{"formula": "W2Mo", "case": "(001)-cut slab, about 14 Å thick", "xc": "GGA-PBEsol", "workfunction [eV]": 4.24}
{"formula": "NbSe2", "sg": "P63/mmc", "case": "sheet, 3 layers", "xc": "DFT-LDA", "workfunction [eV]": 5.85, "experimental value": "NbSe2 (P63/mmc): work function = 5.9 eV"}
{"formula": "CaPd2As2", "case": "(100)-cut slab, about 9 Å thick (on the ordered crystal's own axes), with Si for the outermost As", "xc": "GGA-PBEsol", "workfunction [eV]": 4.14}
{"formula": "CsSi", "sg": "Cmcm", "case": "(001) surface, 5.8 Å film", "xc": "AM05", "workfunction [eV]": 2.45}
{"formula": "TiAl2", "case": "(010) film, about 12 Å thick", "xc": "DFT-LDA", "workfunction [eV]": 4.46}
{"formula": "CoAl2", "case": "(001)-cut slab, about 8 Å thick, with Ru for the outermost Al", "xc": "GGA-PBE", "workfunction [eV]": 4.42}
{"formula": "Fe2GeSi(100) surface", "sg": "P2_1", "case": "4.6 Å film", "xc": "r²SCAN", "workfunction [eV]": 4.62}
{"formula": "Zr3CN2", "sg": "P-3m1", "case": "(10-10) surface, 11.3 Å film", "xc": "DFT-LDA", "workfunction [eV]": 3.28}
{"formula": "CoPd(10-10) surface", "sg": "R-3m", "case": "6.2 Å film", "xc": "GGA-PBE", "workfunction [eV]": 4.80}
{"formula": "rock-salt ZrN(110) surface", "case": "9.6 Å film", "xc": "DFT-LDA", "workfunction [eV]": 3.12, "experimental value": "ZrN (Fm-3m): work function = 3.9 eV"}
{"formula": "C11b Ti2Pd(110) surface", "case": "4.4 Å film", "xc": "GGA-PBE", "workfunction [eV]": 4.19}
{"formula": "VSi", "sg": "Amm2", "case": "(010) surface, 6.0 Å film", "xc": "GGA-PBE", "workfunction [eV]": 4.04}
{"formula": "MoSe2", "sg": "P2_1/m", "case": "two-dimensional (2D) nanosheet, 2 layers", "xc": "PBE+D3(BJ)", "workfunction [eV]": 5.05, "experimental value": "MoSe2 (hexagonal monolayer, P63/mmc): work function = 4.27 eV (monolayer, 300 K, UPS secondary electron onset)"}
{"formula": "GeSb2SeTe3", "case": "Sn incorporated on the Sb sublattice (next to 6 Te) in a sheet, 25% Sn", "xc": "r²SCAN", "remark": "doubtful", "workfunction [eV]": 4.64}
{"formula": "Fe3CoPdNi", "sg": "Amm2", "case": "(010) surface, 3.6 Å film", "xc": "AM05", "workfunction [eV]": 4.29}
{"formula": "PtTe2(11-20) surface", "sg": "P-3m1", "case": "10.1 Å film", "xc": "GGA-PBEsol", "workfunction [eV]": 4.86, "experimental value": "PtTe2 (1T, P-3m1): work function = 4.65 eV (single crystal, (001) face, ultraviolet photoelectron spectroscopy)"}
{"formula": "θ-TaN(11-20) surface", "sg": "P-6m2", "case": "5.9 Å film", "xc": "GGA-PBEsol", "workfunction [eV]": 4.44, "experimental value": "TaN (phase not stated): work function = 4.3 eV (film, approximate, gate metal)"}
{"formula": "HfNbCN(11-20) surface", "sg": "P3m1", "case": "4.6 Å film", "xc": "GGA-PBE", "workfunction [eV]": 3.76}
{"formula": "AlB2-type TiB2(11-20) surface", "sg": "P6/mmm", "case": "10.6 Å film", "xc": "GGA-PBEsol", "workfunction [eV]": 4.76, "experimental value": "TiB2 (P6/mmm): work function = 3.88 eV (thermionic constant term, thermionic emission)"}
{"formula": "Nb2CSb MAX phase", "sg": "P63/mmc", "case": "(11-20) surface, 8.3 Å film", "xc": "r²SCAN", "workfunction [eV]": 4.17}
{"formula": "NbTaS2Se2", "case": "sheet", "xc": "r²SCAN", "workfunction [eV]": 5.83}
{"formula": "rock-salt YSb", "sg": "Fm-3m", "case": "(110) surface, 10.8 Å film", "xc": "r²SCAN", "workfunction [eV]": 4.06}
{"formula": "AlCu", "sg": "P4/mmm", "case": "(110) surface, 4.0 Å film", "xc": "RPBE+D3", "workfunction [eV]": 4.37}
{"formula": "FeCoB(110) surface", "sg": "Fmmm", "case": "5.3 Å film", "xc": "GGA-PBEsol", "workfunction [eV]": 4.54}